DFT results

Formula  Space group  System  Method  Remark  ω_max(Γ) [cm-1]  expt.
gallium sulfide GaS  R-3m, rhombohedral  -  r2SCAN+D3(BJ)  without LO-TO splitting  370  GaS (3R rhombohedral R-3m): highest zone-centre phonon = 362 cm⁻¹ (film, Raman)
GdAsO4  I4_1/amd, tetragonal  -  r2SCAN meta-GGA  without LO-TO splitting  877  highest zone-centre phonon = 887 cm⁻¹ (polarised Raman)
CuC2N3  Cmcm, orthorhombic  (001)-plane biaxial strain: -1%  r2SCAN+D3(BJ)  without LO-TO splitting  2407  unstrained CuC2N3 (Cmcm): highest zone-centre phonon = 2294 cm⁻¹ (powder, Raman and infrared spectroscopy)
CaSc2O4  Cmcm  -  PET-OMAD-S (machine-learned potential)  without LO-TO splitting  666  -
calcium tin sulfide Ca3SnS4  P4/mmm, tetragonal  -  PET-OMat-S (machine-learned potential)  without LO-TO splitting  264  -
cadmium magnesium sulfide Cd3Mg2S5  I-4m2, tetragonal  -  r2SCAN meta-GGA  without LO-TO splitting  386  -
Ga4AlSb5  Imm2  +6.75% shear strain between [001] and [010]  r2SCAN meta-GGA  without LO-TO splitting  323  -
TiPd2 intermetallic  I4/mmm, tetragonal  uniaxial [001] strain of -3%  SOGGA11  without LO-TO splitting  203  -
ZnSnSb2  I-42d  -  SOGGA  without LO-TO splitting  206  -
magnesium zinc selenide MgZn2Se3  P-3m1, trigonal  -  GGA-PBEsol  without LO-TO splitting  278  -
Ge3Pb3C2  Pmm2, orthorhombic  -  PET-OMat-S (machine-learned potential)  without LO-TO splitting  650  -
cadmium gallium sulfide Cd2Ga2S5  P-3m1, trigonal  -  PET-OMAD-S+D3(BJ) (machine-learned potential)  without LO-TO splitting  438  -